We ran PBE+D3 on antiperovskite Ca₃NSb and found that its calculated smallest direct gap is 0.368 eV.

We ran HSE06 on Al₂BAs₃ in I-4m2 (-1.5% (110) biaxial strain) and found that its calculated smallest direct gap is 1.493 eV.

We ran PBE on gallium phosphide and found that its calculated smallest direct gap is 1.558 eV. When it is measured, the smallest direct gap is 2.77 eV (E0 transition).

When titanium orthosilicate in I-4m2 (+2.4% [110] uniaxial strain) is calculated with WC, the calculated smallest direct gap is 2.275 eV.

When LaCuS₂ in R-3m is calculated with MS2, the calculated smallest direct gap is 2.621 eV.

When B3 beryllium telluride (uniaxial [111] strain of +1%, laterally clamped) is calculated with GW (G0W0@PBEsol), the calculated smallest direct gap is 4.491 eV. Experiment gives unstrained BeTe (zinc blende, F-43m) a smallest direct gap of 4.1 eV (300 K, optical reflection).

We ran r2SCAN on AlBPSb in P3m1 (uniaxial [0001] strain of +2.4%, laterally clamped) and found that its calculated smallest direct gap is 1.444 eV.

We ran PBEsol on buetschliite (K₂CaC₂O₆) and found that its calculated smallest direct gap is 4.400 eV.

We ran GW (G0W0@PBEsol) on lithium zirconium nitride in P-3m1 (-1% [11-20] uniaxial strain) and found that its calculated smallest direct gap is 3.269 eV.

When rorisite (CaFCl) is calculated with HSE06@PBE, the calculated smallest direct gap is 7.329 eV.

When InAlN₂ in P3m1 is calculated with PBE0@PBE, the calculated smallest direct gap is 2.707 eV. Experiment gives Al0.5In0.5N (alloy, wurtzite, P63mc) an optical gap of 2.56 eV (film, sputtered on sapphire, degenerate n-type 10^20-10^21 cm-3, Burstein-Moss shifted).

When Al₄P₃As in R3m is calculated with PBE0, the calculated smallest direct gap is 3.705 eV.

When wurtzite cadmium sulfide in P6₃mc (under 3 GPa) is calculated with HSE06@PBE, the calculated smallest direct gap is 2.227 eV. Experimentally, CdS (P63mc) at ambient pressure has a band gap of 2.42 eV.

When rock-salt magnesium selenide in Fm-3m is calculated with PBE0@PBE, the calculated smallest direct gap is 4.246 eV. Experimentally, MgSe (zincblende, F-43m) has a band gap of 4.0 eV.

We ran WC on LiAlO2 in I41/amd and found that its calculated smallest direct gap is 6.426 eV.

When CaZn2P2 in P-3m1 (at 20 GPa) is calculated with HSE06@PBE, the calculated smallest direct gap is 2.280 eV.

We ran HSE06@PBE on magnesium oxide (+2.25% [001]/[110] shear strain) and found that its calculated smallest direct gap is 6.380 eV. Experimentally, unstrained MgO (cubic, Fm-3m) has a band gap of 7.5 eV.

We ran PBEsol on T2-MgAl₂C₂ (+1% [11-20] uniaxial strain) and found that its calculated smallest direct gap is 2.808 eV.

We ran GW (G0W0@PBE) on B1 rubidium fluoride (under 3 GPa) and found that its calculated smallest direct gap is 9.534 eV. When RbF (Fm-3m) at ambient pressure is measured, the band gap is 10.3 eV.

We ran LDA on ScAuSi in F-43m and found that its calculated smallest direct gap is 1.688 eV.

When zinc-blende boron phosphide (under biaxial strain of -4.5% in the (111) plane, other dimensions fixed) is calculated with GW (G0W0@PBEsol), the calculated smallest direct gap is 3.614 eV. In experiments on BP (F-43m), the smallest direct gap is 4.25 eV (film, photo- and electroreflectance).

When InI in Cmcm is calculated with PBE0, the calculated smallest direct gap is 2.023 eV.

When GaAl2N3 in I4/mmm (-1.5% biaxial strain in the (100) plane) is calculated with PBE0@PBE, the calculated smallest direct gap is 5.561 eV. As measured, GaAl2N3 (alloy, P63mc) has a band gap of 4.87 eV (film, optical transmittance and reflectance).

We ran GW (G0W0@PBE) on GePbC₂ in P-4m2 and found that its calculated smallest direct gap is 0.930 eV.